Simulation summary

formula & space group & case & experiment & functional & remark & result \\
\hline
B2 potassium chloride & Pm$\bar{3}$m & - & KCl (rocksalt, Fm-3m): band gap = 8.4 eV & GW (G₀W₀@PBE) & - & calculated smallest direct gap 8.080 eV \\
B31 nickel monosilicide & - & - & density = 5.92 g/cm³, a = 5.178, b = 3.331 Å (orthorhombic Pnma, Pnma setting, powder XRD, on the paper's own axes) & PBEsol & - & density 6.095 g/cm³; mean distance to the nearest neighbour 2.266 Å; lattice constant a 5.133 Å; lattice constant b 3.327 Å; lattice constant c 5.538 Å; mean distance from the Si site to its 6 nearest neighbours 2.332 Å \\
wurtzite SiGe & P63mc & -2.4% biaxial strain in the (0001) plane, other dimensions held & Si0.5Ge0.5 (diamond-type random alloy, Fd-3m): highest zone-centre phonon = 490 cm⁻¹ (film, 300 K, Raman scattering) & Tersoff (force field) & without LO-TO splitting & top optical phonon 478 cm⁻¹ \\
tetragonal tungsten trioxide & P4/nmm & - & - & PET-OMAD-S (machine-learned potential) & - & shear modulus (Hill average) 94.78 GPa; Young's modulus (Hill average) 240.5 GPa; energy relative to the P6/mmm structure -20.18 meV/atom; Poisson's ratio (Hill average) 0.269; longitudinal speed of sound in a polycrystal 6.579 km/s; transverse speed of sound in a polycrystal 3.701 km/s \\
PdTeSe & P3m1 & +3% biaxial strain in the (0001) plane & - & PBE+D2 & doubtful & mean Fermi velocity 5.636 10⁵ m/s \\
molybdenum phosphide & P$\bar{6}$m2 & ε$_{biax}$ = -2.25% in the (0001) plane, all other strains zero & - & PBE & - & lowest optical phonon at the zone centre (negative if imaginary) 419.8 cm⁻¹ \\
InGa$_{5}$N$_{6}$ & Cm & uniaxial strain ∥ [001]: +3% & - & PET-OMAD-S (machine-learned potential) & - & energy relative to the unstrained cell 9.613 meV/atom; uniaxial stress, positive in tension 8.559 GPa \\
W$_{4}$Mo$_{3}$ & C2/m & - & - & PBE & - & density of states within about 0.2 eV of the Fermi level 0.532 states/eV per atom \\
WMoS$_{2}$Se$_{2}$ & Pm & - & - & r2SCAN & doubtful: it includes the strain energy of another functional's geometry & energy of formation -0.80 eV per atom \\
Li4AgInSn2 & R-3m & +0.75% uniaxial strain along [11-20] & - & LDA & - & density of states within about 0.2 eV of the Fermi level 0.331 states/eV per atom \\
ordered InP$_{0.5}$As$_{0.5}$ & P$\bar{4}$m2 & applied [001]–[100] shear of +6.75% & - & GW (G₀W₀@PBE) & - & calculated band gap 0.00 eV \\
hcp Al & P63/mmc & - & - & EAM (force field) & - & elastic constant C44 16.09 GPa \\
Y$_{2}$TaNO$_{8}$ & Cm & - & - & r2SCAN & doubtful & hole mass (harmonic mean over directions) 3.414 m_e \\
HfGe$_{3}$O$_{8}$ & P2/m & - & - & PBE & - & density 6.921 g/cm³; mean distance to the nearest neighbour 1.939 Å; lattice constant a 4.574 Å; lattice constant b 2.999 Å; lattice constant c 9.173 Å; β of the conventional cell 90.34 ° \\
CrFe3Ge8 & C222 & - & - & optB88-vdW & - & density of states within about 0.4 eV of the Fermi level 0.566 states/eV per atom; spin polarisation near the Fermi level -9.62 %; largest spin moment on one atom 1.383 μB \\
GaAl2P3 & Cc & +2.4% biaxial strain in the (010) plane & - & LDA & doubtful & mean electron mass 0.34 electron masses \\